First-principles data

With PET-MAD-S 1.6+D3(BJ) (machine-learned potential), we obtain for Hg3Cd3Se2Te4 (C222) a bulk modulus K of 43 GPa. Calculations on SnMnSr (P4/nmm) with rVV10 yield an enthalpy of formation of -0.25 eV per atom. Calculations on Ac4SeS3Cl4 (P-43m) with r2SCAN yield a maximum phonon frequency at Γ (simulation cell) of 249.2 cm^-1 and an AcSCl–AcSeCl mixing energy (F-43m endmembers as reference) of 2.473 meV atom⁻¹. Calculations on Al2InAs3 (Imm2) with PET-OMAD-S (machine-learned potential) yield a bulk modulus K of 62 GPa. With r2SCAN, we obtain for NaRbTa2S4 (P-3m1) an enthalpy of formation of -1.32 eV per atom. Calculations on Co2CaGe2 (I4/mmm) with PBEsol yield a phonon-limited basal-plane resistivity at 300 K of 17.68 μΩ·cm, a 300 K lattice-scattering resistivity along c of 9.640 μΩ·cm, an electron-phonon coupling constant λ of 0.171 and an electronic mean free path at T = 300 K of 12.65 nm. Calculations on Co4MoTi5 (P4/mmm) ((110) in-plane biaxial strain of +1.5%) with MACE-MPA-0 (machine-learned potential) yield a frequency of the lowest Γ-point optical mode (negative values denote imaginary frequencies) of 53.41 cm^-1. Calculations on Mg2TiCd (P4/mmm) with PBEsol (remark: not the ground state) yield a frequency of the lowest Γ-point optical mode (negative values denote imaginary frequencies) of 139.1 cm^-1. Calculations on AlMgBa (I4/mmm) (under uniaxial strain of -1% in the [110] direction) with PBEsol yield a near-Fermi-level density of states (DOS, window half-width ≈ 0.2 eV) of 0.701 states/eV per atom, a ΔE vs. the undeformed cell of 0.397 meV atom⁻¹ and an axial stress under uniaxial loading (tensile positive) of -0.432 GPa. With PBEsol, we obtain for Zr2WTaC4 (Pmm2) a bulk modulus K of 257 GPa. Calculations on SnZnCuBa (R3m) (at the lattice parameters of BaCuZnAl) with PBEsol yield a near-Fermi-level density of states (DOS, window half-width ≈ 0.2 eV) of 0.599 states/eV per atom and a Fermi velocity averaged over the Fermi surface of 4.316 10⁵ m/s. Calculations on Ru2MoMn3 (P4/mmm) with LDA (remark: doubtful: it includes the strain energy of another functional's geometry) yield an enthalpy of formation of 0.32 eV per atom. Calculations on alpha-dilithium oxide (under uniaxial strain of +0.8% in the [110] direction) with PBEsol yield a theoretical band-gap energy of 4.88 eV. When unstrained Li2O (Fm-3m) is measured, the band gap is 8.0 eV. Calculations on Nb7Ta2 (C2/m) with PET-MAD-S 1.6 (machine-learned potential) yield a bulk modulus K of 111 GPa. Calculations on ordered SnS0.5Se0.25Te0.25 (P4mm) with SevenNet-0 (machine-learned potential) yield a frequency of the lowest Γ-point optical mode (negative values denote imaginary frequencies) of -91.01 cm^-1. With HISS, we obtain for TiMnRhGe (F-43m) (-1.6% biaxial strain in the (001) plane) a theoretical smallest valence-to-conduction band gap at the same k-point of 1.984 eV, a ΔE vs. the undeformed cell of 9.586 meV atom⁻¹ and an average in-plane stress (σ_xx + σ_yy)/2 (tensile > 0) of -7.571 GPa. With PBEsol, we obtain for ordered ZrTe0.75Se0.25 (C2) a Hill shear modulus of 60.17 GPa, an E_VRH of 153.1 GPa, a Voigt-Reuss-Hill Poisson ratio ν_VRH of 0.272, an aggregate compressional wave velocity V_P of 5.017 km/s, a speed of sound (shear waves, polycrystal) of 2.807 km/s and a θ_D from the mean sound velocity of 329.7 K. Calculations on BAl4AsSb4 (R3m) with r2SCAN yield a frequency of the lowest Γ-point optical mode (negative values denote imaginary frequencies) of 40.11 cm^-1. With MACE-MPA-0 (machine-learned potential), we obtain for NiCoRu2Y8 (P422) an enthalpy of formation of -0.24 eV per atom. With HSE06+D3, we obtain for Zr3S2Se4 (R3) a theoretical band-gap energy of 1.23 eV. With HSE06, we obtain for Zn6CdPbSe8 (P-42m) an enthalpy of formation of -0.74 eV per atom. Calculations on RbKAu4P2 (I-4) with MACE-MPA-0 (machine-learned potential) (remark: without LO-TO splitting) yield a highest Γ-point phonon frequency of 431 cm^-1. Calculations on SbRhF6 (R-3) with HSE06 (remark: doubtful: it relaxed to a cell whose proportions differ from the given one's by over 8%) yield a theoretical band-gap energy of 3.46 eV. With CHGNet 0.3.0 (machine-learned potential), we obtain for Be2Hg2CdO5 (R3m) a volume per atom of 12.8 Å^3/atom. With GW (G₀W₀@PBEsol), we obtain for BiTl2YS4 (P2/m) a theoretical band-gap energy of 1.35 eV. With PBEsol, we obtain for Mg2NF (I41/amd) ((110) in-plane biaxial strain of +2%) a frequency of the lowest Γ-point optical mode (negative values denote imaginary frequencies) of 115.5 cm^-1, a lattice thermal conductivity at 300 K, averaged over x, y and z of 12.41 W/mK, a κ_L (⊥ c, 300 K) of 13.98 W/mK, a c-axis phonon thermal conductivity κ_ph at T = 300 K of 9.269 W/mK and an isotropic average of the lattice thermal conductivity tensor at 300 K in the absence of isotopic disorder of 12.60 W/mK. With MN15-L, we obtain for Mg4RbP2As (P4/mmm) a theoretical smallest valence-to-conduction band gap at the same k-point of 1.756 eV. With TASK, we obtain for ordered PbS0.25Te0.75 (C2/m) a theoretical smallest valence-to-conduction band gap at the same k-point of 1.695 eV. With PBEsol, we obtain for AgNaSn2Cl6 (R3) a directionally averaged hole effective mass (harmonic mean) of 1.589 m0, a Hill shear modulus of 2.55 GPa, an E_VRH of 7.31 GPa, a C11 of 25.85 GPa and a C12 of 22.12 GPa. Calculations on PbSrBa2Te2S2 (P2/m) with r2SCAN yield a theoretical band-gap energy of 2.39 eV. Calculations on ordered HfS2Br1.5Cl0.5 (P1) with rVV10 yield a theoretical smallest valence-to-conduction band gap at the same k-point of 1.659 eV. Calculations on nickel metasilicate (R-3) with r2SCAN yield an enthalpy of formation of -2.18 eV per atom.